{"formula": "LiCaTeI", "sg": "P4/mmm", "xc": "r2SCAN+rVV10", "formation energy from the elements [eV atom⁻¹]": -1.59}
{"formula": "Ti2O3F2·4H2O", "sg": "C2/m", "xc": "r2SCAN+rVV10", "formation energy from the elements [eV atom⁻¹]": -1.93}
{"formula": "Cs2TeSeS", "sg": "Cc", "xc": "r2SCAN+rVV10", "theoretical density [g/cm^3]": 4.52, "energy of cohesion [eV atom⁻¹]": 3.01}
{"formula": "ZrCu2P2", "sg": "P-3m1", "xc": "r²SCAN", "mean atomic volume [Å³ per atom]": 15.4}
{"formula": "CsGeBrCl2", "sg": "P31", "xc": "r2SCAN+rVV10", "maximum thickness-extensional electromechanical coupling k_t² [%]": 12.0, "maximum longitudinal piezoelectric coefficient d33 [pC/N]": 18.1, "maximum longitudinal piezoelectric stress coefficient [C m⁻²]": 0.51, "highest e31,f of a substrate-clamped film [C m⁻²]": 0.14, "piezoelectric voltage coefficient g33 along the direction of its maximum [mV m/N]": 182.5, "maximum piezoelectric energy-harvesting FOM (e31,f)²/(ε_0ε_r) [GPa]": 0.2}
{"formula": "MoO3", "sg": "P31c", "xc": "r2SCAN+rVV10", "magnetic moment [Bohr magnetons per atom]": 0.00}
{"formula": "CsAuTe", "sg": "Pmma", "xc": "r2SCAN+rVV10", "mean atomic volume [Å³ per atom]": 38.9, "measured": "volume = 39.55 Å³/atom (diffraction)"}
{"formula": "K2Sn2O3", "sg": "I213", "xc": "r²SCAN", "highest Γ-point phonon frequency without LO–TO splitting [cm-1]": 658, "strongest IR peak wavenumber [cm-1]": 531, "relative contribution of the strongest band to the total infrared intensity [%]": 56, "IIR of the most intense line [km/mol per formula unit]": 2891, "total IR intensity per unit volume [km/mol per Å³]": 35.22}
{"formula": "LiPdCuAs", "sg": "F-43m", "xc": "r²SCAN", "magnetic moment [Bohr magnetons per atom]": 0.00}
{"formula": "BaGeTe2", "sg": "R-3m", "xc": "r²SCAN", "magnetic moment [Bohr magnetons per atom]": 0.00}
{"formula": "NaCa2ScO4", "sg": "Fmm2", "xc": "r²SCAN", "decomposition energy (negative if stable) [meV per atom]": 55}
{"formula": "NaIO3", "sg": "Pnma", "xc": "r²SCAN", "theoretical density [g/cm^3]": 4.45, "decomposition energy (negative if stable) [meV per atom]": -95, "energy of cohesion [eV atom⁻¹]": 3.13, "measured": "density = 4.277 g/cm³ (orthorhombic, 290.65 K)"}
{"formula": "Na2HgSiS4", "sg": "I-4", "xc": "r2SCAN+rVV10", "mean atomic volume [Å³ per atom]": 23.8}
{"formula": "Li2BaAgCuSe3", "sg": "Cmcm", "xc": "r²SCAN", "magnetic moment [Bohr magnetons per atom]": 0.00}
{"formula": "GaTeI", "sg": "Pnnm", "xc": "a calculation of effective masses (r2SCAN on HSE06+D3's structure, without spin-orbit coupling)", "effective hole mass mh* along the direction of smallest mass [m₀]": 0.51, "hole effective mass in the heaviest direction [m₀]": 4.42, "separation ΔE between the top valence band and the next lower band at the hole band edge [eV]": 0.05, "closest approach in energy of the next band to the lowest conduction band in the vicinity of the CBM [eV]": 0.00, "minimum splitting between the top two valence bands near the VBM [eV]": 0.00}
{"formula": "K11Na10Cl21", "sg": "C2/m", "xc": "r2SCAN+rVV10", "mean atomic volume [Å³ per atom]": 26.4}